According to DFT-r2SCAN, a neutral Ge vacancy (site 2 of 5) in SnSi4Ge5 (space group R3m) (30-atom cell, from the pure elements) has a ΔEf of 3.02 eV.
At the HISS level, V_{Sn}[0] in monoclinic gold tin antimonide (Au5Sn2Sb2) (space group C2/m) (cell size N_atoms = 27) shows a density of states within about 0.4 eV of the Fermi energy of 0.322 states/eV per atom.
In experiments on bulk MgO4W (wolframite, monoclinic, P2/c), the band gap is 4.06 eV. According to DFT-PBEsol, the (001) face of monoclinic MgO4W (film 9.9 angstroms in thickness) has a calculated direct gap Eg,dir of 3.308 eV.
According to DFT-HSE06, the (10-11) surface of IrPt3Ni3 (space group R-3) (11.0 Å film) has a workfunction of 4.99 eV.
According to DFT-PBEsol, monoclinic potassium antimonide (K3Sb2) (space group C2/c) has a bulk modulus B0 of 16 GPa.
At the DFT-HSE06 level, the (010) surface of CaZnAs (space group C2/m) (4.2 Å film) shows a calculated band-gap energy of 0.74 eV.
At the DFT-r2SCAN level, Zn_{Cr} in A15 Cr3Ge (1-in-24 replacement) shows a substitutional energy of 1.39 eV.
According to r2SCAN+rVV10, Sb_{S} (3-fold site) in monoclinic cesium lead zinc sulfide (Cs2PbZn2S4) (space group C2/m) (1-in-12 replacement) has a calculated max. energy gap near EF of 1.541 eV and a calculated occupied-unoccupied gap of 0.188 eV.
According to DFT-r2SCAN, the (110) surface of Rh2NiAl3 (space group P4/mmm) (6.3 Å film) has a mean nearest-neighbor separation of 2.494 Å, a slab thickness d between the centres of the outermost atoms of 4.315 Å and a minimum distance between any two atoms of 2.395 Å.
At the HSE06+D3(BJ) level, monoclinic ordered Al0.5Ga0.5Te (space group Cm) shows a calculated band-gap energy of 1.01 eV.
According to DFT (LDA), the (100) face of monoclinic ordered In0.6Ga0.4As (space group C2) (film 18.7 angstroms in thickness) has an ionization potential of 4.57 eV.
At the PET-OMat-S (machine-learned potential) level, Rb on the K site (site 1 of 2) in KTe (space group P-62m) (1 in 18) shows a substitutional energy of 0.03 eV.
According to DFT-HSE06, Hg_{Ga} in 2H-AsGa (1-in-18 replacement) (remark: doubtful: it includes the strain energy of another functional's geometry) has a substitutional energy of 1.96 eV.
At the DFT-r2SCAN level, V_{Ir}[0] in cubic titanium iridium boride (Ti2Ir6B) (space group Fm-3m) (cell size N_atoms = 36) shows a density of states within about 0.4 eV of the Fermi energy of 0.359 states/eV per atom.
At the SOGGA level, NaCuF3 (space group Pnma) (remark: doubtful: it includes the strain energy of another functional's geometry) shows an E_form of -1.96 eV per atom.
At the DFT-PBEsol level, tetragonal lanthanum yttrium antimonide (LaYSb) (space group P4/nmm) shows a density of states within about 0.4 eV of the Fermi energy of 1.142 states/eV per atom, a Voigt–Reuss–Hill shear modulus of 31.83 GPa, a Young's modulus (Voigt–Reuss–Hill average) of 81.34 GPa, an elastic tensor component C11 of 96.21 GPa, an elastic tensor component C12 of 52.69 GPa and an elastic tensor component C13 of 30.87 GPa.
At the DFT-PBEsol level, hexagonal intermetallic Ti3Pd2PtIn3 (space group P-62m) shows an E_form of -0.49 eV per atom.
According to DFT-HSE06, Rb_{Ba} in tetragonal barium copper nitride (Ba2CuN2) (space group I4/mmm) (1-in-10 replacement) has a density of states within about 0.4 eV of the Fermi energy of 0.484 states/eV per atom.
According to DFT-r2SCAN, the (110) surface of Ga3As2Sb (space group Cmc21) (4.0 Å film) has an ionization potential of 5.60 eV.
At the HISS level, the (110) face of tetragonal Ga2GeTe (space group I-42d) (film 4.2 angstroms in thickness) shows a calculated band-gap energy of 1.89 eV.
At the DFT-HSE06 level, the (11-20) face of rhombohedral intermetallic FePt2Au (space group R-3m) (film 4.1 angstroms in thickness) shows a net spin moment of 1.16 μ_B/atom.
According to DFT-PBEsol, N_{i}[0] in orthorhombic intermetallic Pd5CuSn2 (space group Pbam) (supercell size: 32 atoms, reference: pure elements) has a ΔEf of 3.09 eV.
At the rVV10 level, As_{Te} (site 4 of 6) in triclinic BiSbSc2Te6 (space group P1) (1-in-18 replacement) (remark: doubtful: the moment doesn't fit the electron count, so bands are partly filled on this k-mesh) shows a calculated max. energy gap near EF of 0.531 eV and a calculated occupied-unoccupied gap of 0.000 eV.
According to DFT-PBEsol, V_{Ti}[0] in monoclinic titanium ruthenium oxide (TiRu3O8) (space group P2/m) (supercell size: 48 atoms, reference: pure elements) has a ΔEf of 9.28 eV.